Calculated properties

DD-RSH-CAM run on alpha-TeO2, gallium at the tellurium position, site fraction 1/8 (remark: doubtful: a hybrid seldom loses a moment, so this one has probably kept a false state from its start) finished: calculated maximum gap around the Fermi energy = 3.901 eV, calculated highest occupied to lowest unoccupied eigenvalue gap = 0.000 eV, M_tot per cell = 0.000 μ_B, highest spin magnetic moment among all atomic sites = 0.000 μ_B; vs experiment: undoped TeO2 (α, P41212): optical gap = 3.75 eV
hybrid DFT (HSE06) run on Sn3Ge4 in Cm, neutral germanium antisite on the tin site (site 1 of 6), 42-atom simulation cell finished: calculated maximum gap around the Fermi energy = 0.213 eV, calculated highest occupied to lowest unoccupied eigenvalue gap = 0.213 eV
DFT (r2SCAN) run on Mg6CdZnS8 in P4/mmm finished: calculated maximum gap around the Fermi energy = 0.755 eV, calculated highest occupied to lowest unoccupied eigenvalue gap = 0.755 eV
hybrid DFT (HSE06) run on Cd2SnO4 in Pbam, germanium at the cadmium position, x_Ge = 25% finished: calculated maximum gap around the Fermi energy = 1.575 eV, calculated highest occupied to lowest unoccupied eigenvalue gap = 1.575 eV
hybrid DFT (HSE06) run on CdZn7S7Se in Pm, neutral sulfur vacancy (site 7 of 7), 32-atom simulation cell finished: calculated maximum gap around the Fermi energy = 2.217 eV, calculated highest occupied to lowest unoccupied eigenvalue gap = 2.217 eV
r2SCAN+rVV10 run on chalcopyrite AgGaTe2, iron at the silver position, site fraction 1/8 finished: calculated maximum gap around the Fermi energy = 0.292 eV, calculated highest occupied to lowest unoccupied eigenvalue gap = 0.292 eV; vs experiment: undoped AgGaTe2 (chalcopyrite, I-42d): band gap = 1.35 eV
hybrid DFT (HSE06) run on Ga4As3Bi in P-43m finished: calculated maximum gap around the Fermi energy = 0.284 eV, calculated highest occupied to lowest unoccupied eigenvalue gap = 0.284 eV
hybrid DFT (HSE06) run on Zr3TiS8, arsenic at the sulfur position (next to 1 Ti and 2 Zr) in a sheet, site fraction 1/24 finished: calculated maximum gap around the Fermi energy = 1.086 eV, calculated highest occupied to lowest unoccupied eigenvalue gap = 0.000 eV
LC-ωPBE run on Ti6Al2O in Fm-3m finished: calculated maximum gap around the Fermi energy = 3.691 eV, calculated highest occupied to lowest unoccupied eigenvalue gap = 3.691 eV
HSE06+D3(BJ) run on W2VReS8 in Pmm2, arsenic at the sulfur position (site 4 of 4), site fraction 1/16 finished: calculated maximum gap around the Fermi energy = 0.702 eV, calculated highest occupied to lowest unoccupied eigenvalue gap = 0.000 eV
GFN1-xTB (tight binding) run on GeSi7 in Pmm2, arsenic at the silicon position (site 2 of 5), site fraction 1/28 finished: calculated maximum gap around the Fermi energy = 0.325 eV, calculated highest occupied to lowest unoccupied eigenvalue gap = 0.000 eV
hybrid DFT (HSE06) run on GaAl4B3N8 in Cm, neutral N vacancy (site 5 of 8), 48-atom cell finished: calculated maximum gap around the Fermi energy = 2.283 eV, calculated highest occupied to lowest unoccupied eigenvalue gap = 1.389 eV, M_tot per cell = 1 μ_B, highest spin magnetic moment among all atomic sites = 0.059 μ_B
revM06 run on BiO2 in Pnna, N substituting for O (2-fold site), 1 in 32 finished: calculated maximum gap around the Fermi energy = 3.725 eV, calculated highest occupied to lowest unoccupied eigenvalue gap = 3.725 eV, M_tot per cell = 1 μ_B, highest spin magnetic moment among all atomic sites = 0.720 μ_B; vs experiment: undoped BiO2 (C2/c): band gap = 2.0 eV (powder)
hybrid DFT (HSE06) run on Pb7Se6Te in R-3m, neutral selenium antisite on the lead site (site 3 of 4), 42-atom simulation cell finished: calculated maximum gap around the Fermi energy = 0.456 eV, calculated highest occupied to lowest unoccupied eigenvalue gap = 0.456 eV, M_tot per cell = 2 μ_B, highest spin magnetic moment among all atomic sites = 0.636 μ_B
PBE0 run on RbCl3 in R-3m finished: calculated maximum gap around the Fermi energy = 4.811 eV, calculated highest occupied to lowest unoccupied eigenvalue gap = 4.811 eV, C11 = 9.93 GPa, C12 = 6.67 GPa, C13 = 7.26 GPa, C33 = 15.75 GPa
DD-RSH-CAM run on RbCdZrF7 in Cmcm, mercury at the cadmium position, site fraction 1/4 finished: calculated maximum gap around the Fermi energy = 10.26 eV, calculated highest occupied to lowest unoccupied eigenvalue gap = 10.26 eV